Formula	Space group	System	Functional	Remark	Result	measured
W4S7Se	P3m1	-	PBE+D3(BJ)	-	calculated widest gap near the Fermi level 0.743 eV; calculated gap between filled and empty levels 0.743 eV	-
Ca2SrPBi	P4/mmm	-	MACE-MPA-0 (machine-learned potential)	-	volume 32 Å³/atom	-
KInS2	R-3m	(11-20) surface, 7.8 Å film	PET-MAD-S 1.6 (machine-learned potential)	-	surface energy 0.3 J/m2	-
Sn	Fm-3m	(111) surface, 16.4 Å film	PET-OMAD-S (machine-learned potential)	-	surface energy 0.4 J/m2	Sn (phase not stated): mean surface energy 0.685 J/m² (at high temperature, zero creep)
MgZn5O6	P31m	-	MACE-MPA-0 (machine-learned potential)	-	bulk modulus 129 GPa	-
B2 ScAg	Pm-3m	(110) surface, 7.2 Å film	GGA-PBEsol	-	density of states within about 0.2 eV of the Fermi level 1.174 states/eV per atom	-
In4AlP4As	R3m	(11-20) surface, 6.2 Å film	MS2	doubtful: it includes the strain energy of another functional's geometry	surface energy 0.7 J/m2	-
LuTiB2O6	R-3	-	SCAN	doubtful	density of states within about 0.4 eV of the Fermi level 0.279 states/eV per atom; spin polarisation near the Fermi level 100 %	-
TaMo3S5Se3	P3m1	-	LDA	doubtful: it includes the strain energy of another functional's geometry	energy of formation -1.0 eV/atom	-
ordered Al0.25Ga0.75N	Cm	-	LDA	-	hole mass (harmonic mean over directions) 0.523 m_e	-
Sr2HfO4	Pbam	-	PET-OMat-S+D3(BJ) (machine-learned potential)	-	volume 15 Å³/atom	-
rutile-type SiO2	-	(110) surface, 8.9 Å film	rVV10	-	calculated band gap 3.5 eV	bulk SiO2 (P42/mnm): optical gap 8.75 eV (single crystal, 290 K, optical absorption threshold)